Computed values

PBE predicts that the (001) surface of monoclinic NbYO4 (P2/c) (slab thickness = 7.9 Å) has an ionization energy of 6.93 eV. LDA predicts that the (11-20) surface of trigonal GaCuS2 (P3m1) (slab thickness = 5.6 Å) has an ionization energy of 5.61 eV. rSCAN predicts that the (11-20) surface of rhombohedral InBP2 (R3m) (slab thickness = 7.4 Å) has an ionization energy of 5.22 eV. HSE06@PBE predicts that an ultrathin sheet of alpha-PtO2 (P-3m1) (number of layers: 2) has an ionization energy of 8.05 eV. LDA gives an ultrathin sheet of monoclinic Mo3WS8 (Pm) (number of layers: 2) (remark: doubtful) an ionization energy of 5.53 eV. PBEsol predicts that the (10-11) surface of Li2SnN2 (P-3m1) (10.0 Å film) has an ionization energy of 3.05 eV. PBE gives the (010) surface of GaAlN2 (Pmc21) (5.5 Å film) an ionization energy of 5.71 eV. PBE predicts that the (110) surface of MgZnHF3 (Cmcm) (9.0 Å film) has an ionization energy of 7.58 eV. PBE predicts that the (11-20) surface of hexagonal La2ZnP2Te (P-6m2) (slab thickness = 6.9 Å) has an ionization energy of 4.04 eV. LDA predicts that an ultrathin sheet of orthorhombic BN (Fmm2) (number of layers: 3) has an ionization energy of 5.97 eV. PBE+D4 gives the (11-20) surface of trigonal AlGa2As3 (P3m1) (slab thickness = 4.1 Å) an ionization energy of 5.23 eV. Experimentally, WS2 (R3m) has an ionisation energy of 5.74 eV (film, 1 layer). PBE predicts that an ultrathin sheet of 3R-WS2 (R3m) (number of layers: 2) (remark: doubtful) has an ionization energy of 5.33 eV. Measurements on MoTe2 (P63/mmc) find an ionisation energy of 4.9 eV ((0001) face, photoemission). HSE06@PBE gives an ultrathin sheet of 3R-MoTe2 (number of layers: 2) (remark: doubtful) an ionization energy of 4.99 eV. PBE predicts that the (010) surface of monoclinic Pb6SeS5 (C2/m) (slab thickness = 19.2 Å) has an ionization energy of 4.34 eV. rev-vdW-DF2 gives a sheet of SnBiSbS4 (R3m) (2 layers) (remark: doubtful) an ionization energy of 6.08 eV. PBE+U predicts that the (0001) surface of ilmenite-type TiZnO3 (slab thickness = 13.8 Å) has an ionization energy of 6.14 eV.